{"formula": "rhombohedral As4 In6 P1 Sb1", "sg": "R3", "case": "ε_[1-100] = -1%, uniaxial", "xc": "DFT-PBE", "average volume per atom [Å³ per atom]": 29.9}
{"formula": "orthorhombic Mo3 W4", "sg": "Fmm2", "case": "ε_biax = -1.5% in the (001) plane", "xc": "PET-OMAD-S (machine-learned potential)", "average volume per atom [Å³ per atom]": 15.3}
{"formula": "tetragonal zirconium oxysulfide", "sg": "P4/nmm", "xc": "DFT-PBE", "average volume per atom [Å³ per atom]": 13.9, "experiment": "ZrOS (P213): volume = 15.40 Å³/atom (diffraction)"}
{"formula": "YScAl2O6", "sg": "P-3m1", "xc": "DFT (LDA)", "average volume per atom [Å³ per atom]": 10.7}
{"formula": "monoclinic Al1 O6 Y3", "sg": "Cm", "xc": "MACE-MPA-0 (machine-learned potential)", "average volume per atom [Å³ per atom]": 14.9}
{"formula": "α-tin monoxide", "sg": "P4/nmm", "xc": "DFT (LDA)", "average volume per atom [Å³ per atom]": 16.7, "experiment": "volume = 17.46 Å³/atom (diffraction)"}
{"formula": "monoclinic Ge1 O7 Sc2 Ti1", "sg": "Cm", "xc": "DFT-PBE", "average volume per atom [Å³ per atom]": 13.2}
{"formula": "HfTaN", "sg": "Pm", "case": "Pm order with 50% unlike pairs", "xc": "DFT-PBEsol", "average volume per atom [Å³ per atom]": 13.9}
{"formula": "tetragonal Ag2 Br1 Cl1", "sg": "P4/nmm", "xc": "revPBE", "average volume per atom [Å³ per atom]": 24.9}
{"formula": "tetragonal C5 Si3 W2", "sg": "I-4m2", "xc": "DFT (LDA)", "average volume per atom [Å³ per atom]": 11.3}
{"formula": "rhombohedral Ge1 Si13", "sg": "R3m", "case": "ε_[1-100] = -3%, uniaxial", "xc": "MACE-MPA-0 (machine-learned potential)", "average volume per atom [Å³ per atom]": 20.3}
{"formula": "rhombohedral Ga1 In1 Se1 Te1", "sg": "R3m", "case": "ε_biax = +1.5% in the (0001) plane", "xc": "PBE+D3(BJ)", "average volume per atom [Å³ per atom]": 30.1}
{"formula": "α-LiFeO2-type lithium indium oxide", "case": "ε_[001] = +1%, uniaxial", "xc": "DFT-PBEsol", "average volume per atom [Å³ per atom]": 11.0}
{"formula": "Cd2PI", "sg": "R3m", "case": "-1.5% biaxial strain in the (0001) plane", "xc": "PBE+D3(BJ)", "average volume per atom [Å³ per atom]": 30.5}
{"formula": "SrIn2Ta2O9", "sg": "I4/mmm", "case": "at 4 GPa", "xc": "SevenNet-0 (machine-learned potential)", "average volume per atom [Å³ per atom]": 13.2}
{"formula": "orthorhombic titanium monosulfide", "sg": "Cmcm", "xc": "DFT-PBE", "average volume per atom [Å³ per atom]": 14.9, "experiment": "TiS (R-3m): volume = 14.86 Å³/atom (diffraction)"}
{"formula": "FePtPd6", "sg": "P4/mmm", "xc": "MACE-MPA-0 (machine-learned potential)", "average volume per atom [Å³ per atom]": 15.1}
{"formula": "rhombohedral perovskite lanthanum aluminate", "case": "ε_biax = +2% in the (11-20) plane", "xc": "DFT-PBEsol", "average volume per atom [Å³ per atom]": 11.1, "experiment": "unstrained LaAlO3 (R-3c): volume = 10.85 Å³/atom (diffraction)"}
{"formula": "hexagonal Cd2 Mg1 S3", "sg": "P63mc", "case": "external pressure of 6 GPa", "xc": "DFT-r2SCAN", "average volume per atom [Å³ per atom]": 22.5}
{"formula": "CaAu5", "sg": "F-43m", "case": "-1% biaxial strain in the (111) plane", "xc": "DFT-PBEsol", "average volume per atom [Å³ per atom]": 19.0}
{"formula": "RuCoNiPdSi8", "sg": "R3m", "xc": "DFT-PBE", "average volume per atom [Å³ per atom]": 14.4}
{"formula": "orthorhombic Co1 Ni2 Si6", "sg": "Immm", "xc": "GFN1-xTB (tight binding)", "average volume per atom [Å³ per atom]": 14.4}
{"formula": "B8 magnesium telluride", "xc": "SevenNet-l3i5+D3(BJ) (machine-learned potential)", "average volume per atom [Å³ per atom]": 25.5, "experiment": "MgTe (P63mc): volume = 33.00 Å³/atom (diffraction)"}
{"formula": "orthorhombic O4 Ti1 W1", "sg": "Cmmm", "case": "ε_biax = -0.75% in the (001) plane", "xc": "DFT-PBE", "average volume per atom [Å³ per atom]": 11.0}
{"formula": "Sn7Si", "sg": "P-43m", "xc": "DFT (LDA)", "average volume per atom [Å³ per atom]": 31.1}
{"formula": "trigonal C1 Se1 Zn1 Zr1", "sg": "P3m1", "xc": "vdW-DF", "average volume per atom [Å³ per atom]": 21.4}
{"formula": "tetragonal Fe4 P1 Sb1", "sg": "P4mm", "xc": "DFT-PBE", "average volume per atom [Å³ per atom]": 13.5}
{"formula": "rhombohedral Cd1 Ge1 Mg1 O6 Pb1", "sg": "R3", "xc": "DFT-PBEsol", "average volume per atom [Å³ per atom]": 11.6}
{"formula": "orthorhombic Co1 Mn1 Ni2", "sg": "Pmmm", "xc": "DFT-PBE", "remark": "not the ground state", "average volume per atom [Å³ per atom]": 11.5}
{"formula": "tetragonal Cd2 Ta3", "sg": "P4/mbm", "xc": "DFT (LDA)", "average volume per atom [Å³ per atom]": 18.3}
{"formula": "trigonal Cd1 Mg2 O4 Zn1", "sg": "P3m1", "case": "ε_biax = +1% in the (11-20) plane", "xc": "WC", "average volume per atom [Å³ per atom]": 13.1}
{"formula": "Mo3HfS8", "sg": "P-6m2", "xc": "GFN1-xTB (tight binding)", "remark": "doubtful: it relaxed to a cell whose proportions differ from the given one's by over 8%", "average volume per atom [Å³ per atom]": 18.7}